DFT results

DFT (r2SCAN) gives CaAg (Pm-3m) a volume of 25 Å³/atom. In the lab, CaAg (Cmcm) shows a volume of 27.22 Å³/atom (diffraction).

DFT-PBEsol predicts that ordered In<sub>1.5</sub>Al<sub>0.5</sub>NAs (No. 6) has a volume of 22 Å³/atom.

DFT-PBEsol predicts that Na2CdSiSe3Te (Cm) (at 0.5 GPa) has a volume of 27 Å³/atom.

DFT (r2SCAN) gives AgCuF<sub>2</sub>Pb<sub>2</sub>S<sub>2</sub> (No. 115) a volume of 18 Å³/atom.

EAM (force field) gives FeCoPdNi (P2/m) (-0.5% biaxial strain in the (001) plane) a volume of 12 Å³/atom.

hybrid DFT (HSE06) predicts that the hafnium tungsten cobalt germanide Hf<sub>3</sub>WCo<sub>2</sub>Ge<sub>3</sub> (No. 38) has a volume of 16 Å³/atom.

DFT (r2SCAN) predicts that CaO<sub>6</sub>SeTi (No. 162) has a volume of 13 Å³/atom.

DFT-PBEsol predicts that the lutetium copper oxide LuCu<sub>2</sub>O<sub>4</sub> (No. 88) has a volume of 10 Å³/atom.

MACE-MPA-0 (machine-learned potential) predicts that PbMg2Se2Te (P3m1) has a volume of 26 Å³/atom.

HSEsol predicts that the scandium indium telluride Sc<sub>2</sub>InTe (No. 166) has a volume of 24 Å³/atom.

vdW-DF2 predicts that the zirconium iridium silicide ZrIrSi (No. 62) has a volume of 17 Å³/atom.

PET-OMat-S (machine-learned potential) gives Ca3MgFe2O9 (P-3m1) a volume of 11 Å³/atom.